## AcBiNa2Se4 (space group P2/m, monoclinic)
HSE12s results
theoretical largest energy gap near the Fermi level: 2.032 eV
theoretical HOMO-LUMO gap: 2.032 eV

## AsRhS (space group Pca21, orthorhombic), (010) face, 17.3 Å thick film
GGA-PBEsol results
conduction band minimum below the vacuum level: 4.66 eV

## low cristobalite (silica), (101) face, 4.1 Å thick film
GGA-PBEsol results
theoretical Eg^dir: 5.515 eV
measured: bulk SiO2 (P42/mnm): optical gap = 8.75 eV (single crystal, 290 K, optical absorption threshold)

## Ag3Pt (space group C2/m, monoclinic)
EAM (force field) results
average volume per atom: 15.9 Å³/atom

## BiSb5Sr8 (space group I-4, tetragonal), neutral bismuth-on-antimony antisite defect (site 1 of 2), 28-atom cell, chemical potentials of the pure elements
optB88-vdW results
remark: doubtful: it includes the strain energy of another functional's geometry
formation energy: 0.30 eV

## CoITe (space group Pmmn, orthorhombic), two-dimensional structure, 1 ML
PBEsol+DMFT results
largest paramagnetic-state d-shell local moment at long times: 0.190 Bohr magnetons
largest instantaneous d-electron local moment: 1.355 Bohr magnetons
mass enhancement m*/m: 1.575

## Zr (space group Fm-3m), (110) surface, 7.9 Å film
r²SCAN results
average nearest-neighbor distance: 3.101 angstrom
extent of the slab's atomic coordinates along the surface normal: 6.165 angstrom
closest atom–atom distance: 3.083 angstrom

## Au4Ga3Sb3 (space group P3m1, trigonal), indium substituting for gold (site 3 of 4), substitution level 1/12
AM05 results
remark: doubtful: it includes the strain energy of another functional's geometry
ΔE_sub: 0.86 eV

## Ti2Rh (space group Cmcm), neutral Rh vacancy, 36-atom cell, Ti-rich
PET-OMat-S (machine-learned potential) results
formation energy: 0.94 eV

## Nb14RuPt (space group Cmmm)
r²SCAN results
lattice constant a: 6.553 angstrom
unit-cell edge length b: 9.315 angstrom
c-axis length: 9.149 angstrom

## MgTaOs2 (space group P4/mmm)
GGA-PBEsol results
theoretical band gap: 0.00 eV

## Ba2LaO6Ru (space group R-3, rhombohedral), platinum substituting for ruthenium, substitution level 1/4
r2SCAN+rVV10 results
remark: not the ground state
cell spin magnetic moment: 8 Bohr magnetons
maximum local spin moment: 1.731 Bohr magnetons

## CuHf3 (space group P4/mmm, tetragonal), (110) face, 6.6 Å thick film
rev-vdW-DF2 results
mean density of states in a window of roughly ±0.2 eV centred on EF: 1.438 states/eV per atom

## SrTe3 (space group P-421m, tetragonal)
PET-OMat-S (machine-learned potential) results
c44: 17.46 GPa
Poisson's ratio νH in the Hill approximation: 0.295
longitudinal sound speed in the polycrystalline material: 3.053 km s⁻¹
vt (polycrystal): 1.645 km s⁻¹
Debye temperature ΘD from the average sound velocity: 170.0 K

## K2NiF4-type dicalcium silicate (space group I4/mmm, tetragonal), iridium substituting for calcium, substitution level 1/10
vdW-DF-cx results
cell spin magnetic moment: 1 Bohr magnetons
maximum local spin moment: 0.772 Bohr magnetons

## Au2MgSc (space group P63/mmc, hexagonal), (11-20) face, 11.3 Å thick film
HSEsol results
workfunction: 3.96 eV